Crystal; Symmetry; Case; Method; Remark; Result; measured
Ga3ScO6; R32, No. 155; -; r²SCAN+D3(BJ); -; ΔHf -2.5 eV/atom; -
Zr2CoCu; Pm, No. 6; +1.5% strain along the [001] axis, no transverse cell relaxation; PBEsol; -; "density of states within about 0.2 eV of the Fermi energy 0.913 states/eV per atom; Fermi velocity averaged over the Fermi surface 2.238 10⁵ m/s"; -
SbB3N4; Pmm2, No. 25; -; GFN1-xTB (tight binding); -; cell volume per atom 13 Å³/atom; -
Cs2Cu3ZrF12; R-3m, No. 166; -; PBE; -; cell volume per atom 18 Å³/atom; volume = 16.79 Å³/atom (292 K, diffraction)
Co5Pd; Amm2, No. 38; +1.5% equibiaxial strain in (001); PET-OMat-S (machine-learned potential); -; "strain energy per atom 5.280 meV/atom; average in-plane stress (tensile positive) 4.732 GPa"; -
Sc6In2CN; Fm-3m, No. 225; -; r2SCAN; -; ΔHf -1.1 eV/atom; -
ZrTi2N3; C2/c, No. 15; -; LDA; -; ΔHf -2.2 eV/atom; -
MnPdCuGe; I41/amd; -; PBE; -; cell volume per atom 14 Å³/atom; -
SiSb; P63/mmc, No. 194; -; PBEsol; -; "mass per unit volume 4.750 g cm⁻³; average nearest-neighbor distance ⟨dNN⟩ 2.705 Å; cell length a 4.686 Å; length of lattice vector c 5.511 Å; smallest separation between any silicon atom and another atom 2.705 Å"; -
TiSi2O6; C222, No. 21; +0.75% equibiaxial strain in (001); PBEsol; without LO-TO splitting; top zone-centre optical mode 1140 cm-1; -
Hf2CN; R-3m, No. 166; +3% equibiaxial strain in (11-20); revTPSS; -; "density of states within about 0.2 eV of the Fermi energy 0.238 states/eV per atom; Fermi velocity averaged over the Fermi surface 8.663 10⁵ m/s"; -
Sn2PtSSe5; -; sheet, +3% biaxial strain in its plane; r2SCAN; doubtful; VBM depth below vacuum 6.2 eV; -
Mn2CoPt; P4/mmm, No. 123; at the lattice parameters of Mn2CoNi; TPSS; -; "density of states within about 0.2 eV of the Fermi energy 0.588 states/eV per atom; Fermi velocity averaged over the Fermi surface 3.490 10⁵ m/s; degree of spin polarisation around EF 52.00 %; largest local magnetic moment (spin contribution) 3.268 μ_B"; -
CsGaRe2O6; P4/mmm, No. 123; -1% equibiaxial strain in (001); PBEsol; -; perpendicular strain ε⊥ along the (001) normal 0.383 %; -
MnMgSSe; -; isolated sheet, at the lattice parameters of MnFeSSe; LDA; doubtful; work function 4.9 eV; -
Y2Cu9Co3As7; P-6; -; PBE; -; net spin moment 0.0 μB/atom; -
Cd2ZnSe3; P3m1, No. 156; -; LDA; -; ΔHf -0.5 eV/atom; -
TlGaTe2; R-3m; -; RPBE; -; calculated energy band gap 0.0 eV; TlGaTe2 (I4/mcm): band gap = 1.2 eV (indirect)
ordered Ga0.5Al0.5Sb; P-4m2, No. 115; -; PBEsol; -; cell volume per atom 29 Å³/atom; -
ZnCdSe2; P3m1; +1.2% biaxial strain in the (0001) plane; PBE; -; cell volume per atom 27 Å³/atom; -
ordered RuGe0.75Si0.25; R3, No. 146; -2.25% equibiaxial strain in (0001); r2SCAN; -; "strain energy per atom 19.54 meV/atom; average in-plane stress (tensile positive) -10.06 GPa"; -
Ti2N2O; Cmc21, No. 36; +1.5% equibiaxial strain in (010); AM05; -; CBM effective mass 0.98 m0; -
ordered W0.5Mo0.5Te2; P-3m1, No. 164; -; rVV10; -; "C33 50.46 GPa; C44 16.81 GPa; Poisson's ratio (Voigt–Reuss–Hill average) 0.222"; -
rock-salt hafnium monocarbide; -; external pressure of 3 GPa; RPBE; -; density of states within about 0.2 eV of the Fermi energy 0.137 states/eV per atom; -
ordered Hf0.5Zr0.5O2; C2/m, No. 12; -; LAK; -; CBM effective mass 2.88 m0; -
MgCd2ZnO4; P3m1, No. 156; +1.2% equibiaxial strain in (10-10); PBE; -; cell volume per atom 15 Å³/atom; -
TiVGe2Si2; C2, No. 5; -; PBEsol; -; density of states within about 0.2 eV of the Fermi energy 0.363 states/eV per atom; -
AlRh2; I4/mmm, No. 139; -; r2SCAN; without LO-TO splitting; top zone-centre optical mode 352 cm-1; -
Cu4In3AlO8; P2/m, No. 10; -; LDA; -; calculated energy band gap 0.6 eV; -
InGaPAs; I212121; -; PBE; -; "longitudinal wave velocity of the polycrystalline aggregate 4.723 km/s; S-wave velocity of the polycrystalline material 2.711 km/s; Debye temperature ΘD from the average sound velocity 306.9 K"; -
BaSrCa2Ti4O12; I4/mmm, No. 139; +1% equibiaxial strain in (001); PBE; -; "strain energy per atom 2.597 meV/atom; average in-plane stress (tensile positive) 3.326 GPa"; -
Ta3Mo2CrN6; P3m1; -0.5% biaxial strain in the (0001) plane; PBEsol; -; perpendicular strain ε⊥ along the (0001) normal 0.242 %; -